Computed values

r²SCAN+U predicts that AlMoO6V [P42nm, no. 102] (remark: without LO-TO splitting) has a highest zone-center phonon of 837 cm-1.
r²SCAN+U predicts that CrZrNbO6 [P42nm] (remark: without LO-TO splitting) has a highest zone-center phonon of 811 cm-1.
r²SCAN+rVV10 gives CdSe2Zn [Cm, no. 8] (remark: without LO-TO splitting) a highest zone-center phonon of 218 cm-1.
r²SCAN+U gives GaNi2S3 [Cc, no. 9] (remark: without LO-TO splitting) a highest zone-center phonon of 375 cm-1.
r2SCAN predicts that CuSe2Y [C2/m, no. 12] (remark: without LO-TO splitting) has a highest zone-center phonon of 209 cm-1.
r2SCAN gives Ca5Nb4O15 [P-3m1, no. 164] (remark: has imaginary modes; without LO-TO splitting) a highest zone-center phonon of 913 cm-1.
r2SCAN predicts that K4O12Zr5 [P-3m1, no. 164] (remark: has imaginary modes; without LO-TO splitting) has a highest zone-center phonon of 881 cm-1.
r2SCAN predicts that EuNi2As2 [I4/mmm] (remark: without LO-TO splitting) has a highest zone-center phonon of 239 cm-1.
r²SCAN+U predicts that C2LiMnO6 [P-1, no. 2] (remark: without LO-TO splitting) has a highest zone-center phonon of 1513 cm-1.
r2SCAN predicts that La2SnS5 [Pbam] (remark: without LO-TO splitting) has a highest zone-center phonon of 325 cm-1.
r2SCAN gives AlS8V4 [F-43m, no. 216] (remark: has imaginary modes; without LO-TO splitting) a highest zone-center phonon of 457 cm-1. Experiment gives it a highest zone-centre phonon of 443 cm⁻¹ (single crystal, 295 K, infrared reflectivity).
r2SCAN predicts that Ba3Cu2RuO9 [P-3m1] (remark: without LO-TO splitting) has a highest zone-center phonon of 601 cm-1.